DFT results

| formula | symmetry | system | theory | remark | result | experiment |
|---|---|---|---|---|---|---|
| Na2CaTi3W3FeCo5As9 | P31m | temperature: 300 | Boltzmann equation in r2SCAN | - | r2SCAN BTE lattice thermal conductivity at 300 K, averaged over x, y and z 7.20 W m-1 K-1; lattice thermal conductivity along the least conductive direction at 300 K (r2SCAN) 2.13 W m-1 K-1; maximum-to-minimum directional phonon thermal conductivity ratio at 300 K from the r²SCAN functional 4.6; mean relative phonon linewidth at 300 K (r2SCAN) 0.7 %; off-diagonal share of the lattice thermal conductivity at 300 K from r2SCAN Boltzmann transport 8.31 % | - |
| iseite (Mn2Mo3O8) | - | temperature: 300 | Boltzmann equation in r2SCAN | without scattering by spins | r2SCAN BTE lattice thermal conductivity at 300 K, averaged over x, y and z 10.15 W m-1 K-1; r2SCAN BTE phonon thermal conductivity κ_ph in the direction of poorest heat conduction at 300 K 6.29 W m-1 K-1; κ_L,max/κ_L,min at 300 K (r2SCAN, BTE) 1.92 | - |
| hafnium orthosilicate | I41/amd, No. 141 | temperature: 300 | Boltzmann equation in r2SCAN | - | r2SCAN BTE lattice thermal conductivity at 300 K, averaged over x, y and z 20.27 W m-1 K-1; lattice thermal conductivity along the least conductive direction at 300 K (r2SCAN) 19.3 W m-1 K-1; κ_L,max/κ_L,min at 300 K (r2SCAN, BTE) 1.15; r2SCAN Boltzmann-equation mean phonon linewidth relative to frequency at 300 K 1.00 %; off-diagonal share of the lattice thermal conductivity at 300 K from r2SCAN Boltzmann transport 1.60 % | thermal conductivity = 13.3 W/(m K) (polycrystal, 97.6% dense, 303 K, laser flash and hot disk) |
| Ba2YAlO5 | P21/c, No. 14 | temperature: 300 | Boltzmann equation in r2SCAN | - | r2SCAN BTE lattice thermal conductivity at 300 K, averaged over x, y and z 1.90 W m-1 K-1; r2SCAN BTE phonon thermal conductivity κ_ph in the direction of poorest heat conduction at 300 K 1.66 W m-1 K-1; κ_L,max/κ_L,min at 300 K (r2SCAN, BTE) 1.27; mean relative phonon linewidth at 300 K (r2SCAN) 3.5 %; proportion of the phonon thermal conductivity due to interband tunnelling at 300 K in r2SCAN 24 % | - |
| Y4Zr3O12 | P-1, No. 2 | temperature: 300 | Boltzmann equation in r2SCAN | - | r2SCAN BTE lattice thermal conductivity at 300 K, averaged over x, y and z 6.31 W m-1 K-1; lattice thermal conductivity along the least conductive direction at 300 K (r2SCAN) 5.30 W m-1 K-1; κ_L,max/κ_L,min at 300 K (r2SCAN, BTE) 1.36; r2SCAN Boltzmann-equation mean phonon linewidth relative to frequency at 300 K 2.10 %; off-diagonal share of the lattice thermal conductivity at 300 K from r2SCAN Boltzmann transport 9.24 % | - |
| SnGeTe2 | R3m | temperature: 300 | Boltzmann equation in r2SCAN+rVV10 | - | r2SCAN BTE lattice thermal conductivity at 300 K, averaged over x, y and z 1.77 W m-1 K-1; r2SCAN BTE phonon thermal conductivity κ_ph in the direction of poorest heat conduction at 300 K 1.39 W m-1 K-1; κ_L,max/κ_L,min at 300 K (r2SCAN, BTE) 1.41; r2SCAN Boltzmann-equation mean phonon linewidth relative to frequency at 300 K 2.80 %; off-diagonal share of the lattice thermal conductivity at 300 K from r2SCAN Boltzmann transport 7.00 % | - |
| Be3WN4 | Pmn21, No. 31 | temperature: 300 | Boltzmann equation in r2SCAN | - | r2SCAN BTE lattice thermal conductivity at 300 K, averaged over x, y and z 29.41 W m-1 K-1; lattice thermal conductivity along the least conductive direction at 300 K (r2SCAN) 26.1 W m-1 K-1; κ_L,max/κ_L,min at 300 K (r2SCAN, BTE) 1.21; r2SCAN Boltzmann-equation mean phonon linewidth relative to frequency at 300 K 0.57 %; off-diagonal share of the lattice thermal conductivity at 300 K from r2SCAN Boltzmann transport 0.88 % | - |
| Cs2Cd4ZnSnSe8 | C2/c, No. 15 | temperature: 300 | Boltzmann equation in r2SCAN+rVV10 | - | r2SCAN BTE lattice thermal conductivity at 300 K, averaged over x, y and z 0.49 W m-1 K-1; r2SCAN BTE phonon thermal conductivity κ_ph in the direction of poorest heat conduction at 300 K 0.34 W m-1 K-1; κ_L,max/κ_L,min at 300 K (r2SCAN, BTE) 1.70; average frequency-normalised phonon broadening at 300 K from r2SCAN including dispersion interactions 3.5 %; coherence fraction κ_C/(κ_P + κ_C) at 300 K in vdW-corrected r2SCAN 36 % | - |
| CuAuInAlTe4 | I-4, No. 82 | temperature: 300 | Boltzmann equation in r2SCAN | - | r2SCAN BTE lattice thermal conductivity at 300 K, averaged over x, y and z 0.65 W m-1 K-1; r2SCAN BTE phonon thermal conductivity κ_ph in the direction of poorest heat conduction at 300 K 0.51 W m-1 K-1; κ_L,max/κ_L,min at 300 K (r2SCAN, BTE) 1.41; r2SCAN Boltzmann-equation mean phonon linewidth relative to frequency at 300 K 5.42 %; off-diagonal share of the lattice thermal conductivity at 300 K from r2SCAN Boltzmann transport 14.40 % | - |
| MgZn2As2 | P42/nmc | - | Boltzmann equation in r2SCAN | - | r2SCAN BTE lattice thermal conductivity at 300 K, averaged over x, y and z 1.76 W m-1 K-1; r2SCAN BTE phonon thermal conductivity κ_ph in the direction of poorest heat conduction at 300 K 1.69 W m-1 K-1; κ_L,max/κ_L,min at 300 K (r2SCAN, BTE) 1.06; r2SCAN Boltzmann-equation mean phonon linewidth relative to frequency at 300 K 4.34 %; off-diagonal share of the lattice thermal conductivity at 300 K from r2SCAN Boltzmann transport 19.30 % | - |
| Zn3SiAs2Se2 | P-4m2, No. 115 | temperature: 300, grain: 20 | Boltzmann equation in r2SCAN | - | r2SCAN BTE lattice thermal conductivity at 300 K, averaged over x, y and z 15.77 W m-1 K-1; r2SCAN BTE phonon thermal conductivity κ_ph in the direction of poorest heat conduction at 300 K 12.35 W m-1 K-1; κ_L,max/κ_L,min at 300 K (r2SCAN, BTE) 1.41; r2SCAN Boltzmann-equation mean phonon linewidth relative to frequency at 300 K 0.79 %; off-diagonal share of the lattice thermal conductivity at 300 K from r2SCAN Boltzmann transport 0.65 %; r2SCAN orientationally averaged lattice thermal conductivity κ_lat for 20 nm grains at 300 K 3.51 W m-1 K-1 | - |
| Ba3LaBi3 | R3c | temperature: 300 | Boltzmann equation in r2SCAN | - | r2SCAN BTE lattice thermal conductivity at 300 K, averaged over x, y and z 0.94 W m-1 K-1; r2SCAN BTE phonon thermal conductivity κ_ph in the direction of poorest heat conduction at 300 K 0.92 W m-1 K-1; κ_L,max/κ_L,min at 300 K (r2SCAN, BTE) 1.08; r2SCAN Boltzmann-equation mean phonon linewidth relative to frequency at 300 K 1.60 %; off-diagonal share of the lattice thermal conductivity at 300 K from r2SCAN Boltzmann transport 14.26 % | - |